| Crystal | Space group | Functional | Calculated direct band gap [eV] | lab value |
|---|---|---|---|---|
| cubic BaF2 | Fm-3m | r²SCAN | 7.423 | smallest direct gap 11.0 eV (far-UV reflectance) |